{"compound": "LaIr2P2", "space_group": "P4/nmm", "method": "r2SCAN meta-GGA", "bulk modulus [GPa]": 186}
{"compound": "K3Pt4In2", "space_group": "C2/c", "method": "r2SCAN meta-GGA", "energy of formation [eV/atom]": -0.33}
{"compound": "Ni7Rh8Al", "space_group": "P-42m", "method": "r2SCAN meta-GGA", "largest atomic moment [μB]": 0.98, "magnetisation [T]": 0.60, "size of the spin polarisation at Fermi level [%]": 6, "lead of parallel spins over the best other order [meV per magnetic atom]": 17}
{"compound": "Cs2TiTe3", "space_group": "Cmcm", "method": "DFT (PBE)", "energy of formation [eV/atom]": -0.96}
{"compound": "DyWO4Cl", "space_group": "C2/m", "method": "r2SCAN+rVV10", "energy of formation [eV/atom]": -2.88}
{"compound": "Ca2C3", "space_group": "C2/m", "method": "r2SCAN+rVV10", "volume [Å³/atom]": 14.4}
{"compound": "Lu2HfH2O4", "space_group": "P42/nmc", "method": "r2SCAN+rVV10", "volume [Å³/atom]": 11.3}
{"compound": "CsRbSr2F6", "space_group": "R3", "method": "DFT (PBE)", "density [g/cm³]": 3.56, "energy above competing phases [meV/atom]": 34, "cohesive energy [eV/atom]": 4.55}
{"compound": "Sr3MgSiP4", "space_group": "C2", "method": "r2SCAN meta-GGA", "calculated band gap [eV]": 1.72}
{"compound": "ZrTaN3", "space_group": "R3c", "method": "r2SCAN meta-GGA", "density [g/cm³]": 8.61, "cohesive energy [eV/atom]": 7.08}
{"compound": "Y2Mn3Ru", "space_group": "R-3m", "method": "r2SCAN meta-GGA", "calculated band gap [eV]": 0.00}
{"compound": "CaPb2WO6", "space_group": "Pc", "method": "r2SCAN meta-GGA", "volume [Å³/atom]": 14.8}
{"compound": "CaEr6Ir2Po2", "space_group": "Imm2", "method": "r2SCAN meta-GGA", "volume [Å³/atom]": 27.4}
{"compound": "Li5TlS4", "space_group": "Pmm2", "method": "r2SCAN meta-GGA", "density [g/cm³]": 3.21, "energy above competing phases [meV/atom]": 52, "cohesive energy [eV/atom]": 3.34}
{"compound": "Co2(BO3)(CO3)", "space_group": "P-1", "method": "r2SCAN meta-GGA", "volume [Å³/atom]": 8.8}
{"compound": "RaBa3Ta2O9", "space_group": "P-6", "method": "r2SCAN meta-GGA", "calculated least direct gap [eV]": 3.87}
{"compound": "Li6CoAl3", "space_group": "P4mm", "method": "DFT (PBE)", "density [g/cm³]": 1.87, "energy above competing phases [meV/atom]": 39, "cohesive energy [eV/atom]": 2.68, "states at Fermi level [per eV per atom]": 0.35}
{"compound": "CsLiSO4", "space_group": "P63", "method": "r2SCAN0", "volume [Å³/atom]": 16.1, "expt.": "CsLiSO4 (Pnma): volume = 16.19 Å³/atom (diffraction)"}
{"compound": "GdNbN2", "space_group": "P63/mmc", "method": "r2SCAN meta-GGA", "shear modulus [GPa]": 154, "Young's modulus [GPa]": 381}
{"compound": "spinel ZnSc2Se4", "method": "r2SCAN+rVV10", "remark": "the crystal is unstable", "energy to give off solid Se [eV per Se atom]": 1.56}
{"compound": "Y2Re3Ru", "space_group": "R-3m", "method": "r2SCAN meta-GGA", "density [g/cm³]": 12.60, "energy above competing phases [meV/atom]": 35, "cohesive energy [eV/atom]": 6.42, "states at Fermi level [per eV per atom]": 0.68}
{"compound": "CuSc2TiO6", "space_group": "P21/c", "method": "r2SCAN+U", "largest atomic moment [μB]": 0.56, "magnetisation [T]": 0.00, "lead of parallel spins over the best other order [meV per magnetic atom]": -118}
{"compound": "Ba3Se2Cl2", "space_group": "R-3m", "method": "r2SCAN meta-GGA", "energy of formation [eV/atom]": -2.60}
{"compound": "V4FeB2P", "space_group": "I4/mcm", "method": "r2SCAN meta-GGA", "largest atomic moment [μB]": 2.11, "magnetisation [T]": 0.00, "size of the spin polarisation at Fermi level [%]": 0.0, "lead of parallel spins over the best other order [meV per magnetic atom]": -41}